First-principles data

PBE predicts that Hg3MgO4 (Pm) (remark: doubtful: it includes the strain energy of another functional's geometry) has an E_form of -0.68 eV per atom.
SevenNet-0+D3(BJ) (machine-learned potential) predicts that arsenic triselenide (P2_1/c) has an E_form of -0.13 eV per atom. In the lab, it shows a formation enthalpy of -85.9 kJ/mol (at 298 K, by fluorine combustion calorimetry).
optB88-vdW gives rock-salt titanium nitride (Fm-3m) an E_form of -2.03 eV per atom. In experiments on TiN (Fm-3m), the formation enthalpy is -336.4 kJ/mol (cubic, 298 K).
PBE gives C54 titanium disilicide an E_form of -0.54 eV per atom. Measurements on it find a formation enthalpy of -42.9 kcal/mol (298 K).
PBE+U predicts that Ag2Gd3P4 (Pnnm) has an E_form of -0.91 eV per atom.
r2SCAN predicts that MgPtY (P-62m) has an E_form of -1.04 eV per atom.
PBEsol gives SnZrCo6Ge5 (P-6m2) an E_form of -0.37 eV per atom.
PBE gives PbSnTeSe (Cm) an E_form of -0.42 eV per atom.
PBEsol predicts that InGaAl2N4 (Cm) has an E_form of -0.85 eV per atom.
PBE gives NiCoSi2 (Pmn2_1) an E_form of -0.53 eV per atom.
rVV10 gives Mo3WTe8 (Pmm2) (remark: doubtful) an E_form of -0.13 eV per atom.
PBE gives Sn4S2TeSe (Pm) (remark: doubtful: it includes the strain energy of another functional's geometry) an E_form of -0.37 eV per atom.
PBE+D3(BJ) gives NbSn2Se6 (C2/m) an E_form of -0.47 eV per atom.
LDA gives CdAg (Pm-3m) an E_form of -0.08 eV per atom. Experimentally, CdAg (Pm-3m) has a formation enthalpy of -10.9 kJ/mol, or -0.0564 eV/atom (298 K).
PET-MAD-S 1.6 (machine-learned potential) gives Pb2Cs2F3I3 (Pmm2) an E_form of -1.93 eV per atom.
MACE-MPA-0+D3(BJ) (machine-learned potential) predicts that Ta2BiAgO7 (P4/mmm) has an E_form of -2.12 eV per atom.
optB88-vdW gives CdHgMn2S4 (P3m1) (remark: not the ground state) an E_form of -0.62 eV per atom.
LDA gives Cu2SnGeO6 (R3) an E_form of -1.38 eV per atom.
PET-OMat-S (machine-learned potential) predicts that CsCl-type thorium monophosphide has an E_form of -1.18 eV per atom. Experiment gives ThP (Fm-3m) a formation enthalpy of -83.2 kcal/mol (single crystal, 298 K).
PET-MAD-S 1.6 (machine-learned potential) predicts that Sn2BePb2Te5 (P4mm) has an E_form of -0.04 eV per atom.
PBEsol gives GeZrO3 (Amm2) an E_form of -2.40 eV per atom.
PET-MAD-S 1.6 (machine-learned potential) gives Nb3TaSb4 (Pmm2) an E_form of -0.14 eV per atom.
MACE-MPA-0+D3(BJ) (machine-learned potential) gives SnSi3O8 (Immm) an E_form of -2.54 eV per atom.
PET-OMat-S (machine-learned potential) gives BiZn (Pbca) an E_form of 0.13 eV per atom.